{"formula": "Chevrel-phase BaMo6S8", "case": "-1.5% biaxial strain parallel to (0001)", "xc": "DFT (PBEsol)", "average volume per atom [Å^3/atom]": 18.4, "experimental value": "unstrained BaMo6S8 (R-3): volume = 19.54 Å³/atom (177 K, diffraction)"}
{"formula": "TaNbN", "sg": "P4/nmm, tetragonal", "case": "-1% biaxial strain parallel to (110)", "xc": "DFT (PBEsol)", "perpendicular strain ε_⊥ along the (110) normal [%]": 0.713}
{"formula": "Zn4Se3S", "sg": "Pm-3m", "xc": "DFT (PBE)", "average volume per atom [Å^3/atom]": 18.6}
{"formula": "B19 TiAu martensite", "xc": "DFT (PBE)", "net magnetic moment μ [μ_B/atom]": 0.45}
{"formula": "Sn3GeO8", "sg": "R-3, rhombohedral", "xc": "DFT (PBE)", "computed electronic band gap [eV]": 0.92}
{"formula": "WMoSe4", "case": "ultrathin sheet", "xc": "PBE0@PBE", "computed minimum direct band gap [eV]": 2.730}
{"formula": "VZrS2Te2", "sg": "P-6m2, hexagonal", "xc": "rVV10", "average volume per atom [Å^3/atom]": 23.0}
{"formula": "hexagonal BN", "case": "[11-20] axis strained by +2%, remaining dimensions unchanged", "xc": "GFN1-xTB (tight binding)", "electron effective mass m* [m₀]": 0.72}